Within hybrid DFT (HSE06), lithium metaarsenite (P2_1/c) is found to have a computed least direct gap of 5.25 eV.
CrLi3H2O2 (I4/mmm) was studied in DFT (r2SCAN), where its volume equals 8 Å³/atom.
Within DFT (r2SCAN), CuLi5O3 (Cccm) is found to have a density of 3.07 g/cm³, an energy above competing phases of 27 meV/atom and a cohesive energy of 3.98 eV/atom.
Within DFT (r2SCAN), Mn8Cu2Se9 (Cm) is found to have a density of 4.71 g/cm³, an energy above competing phases of 22 meV/atom and a cohesive energy of 3.76 eV/atom.
Within r2SCAN+rVV10, IrRb2Cl6 (Fm-3m) is found to have a volume of 26 Å³/atom.
ReRbN2S (Pbcm) was studied in DFT (r2SCAN), where its energy of formation equals -0.5 eV/atom.
InEu2 (Pnma) was studied in DFT (PBE), where its energy of formation equals -0.4 eV/atom.
CrSrF6 (C2/m) was studied in r2SCAN+U, where its volume equals 12 Å³/atom. In the lab, CrSrF6 (R-3m) shows a volume of 12.52 Å³/atom (diffraction).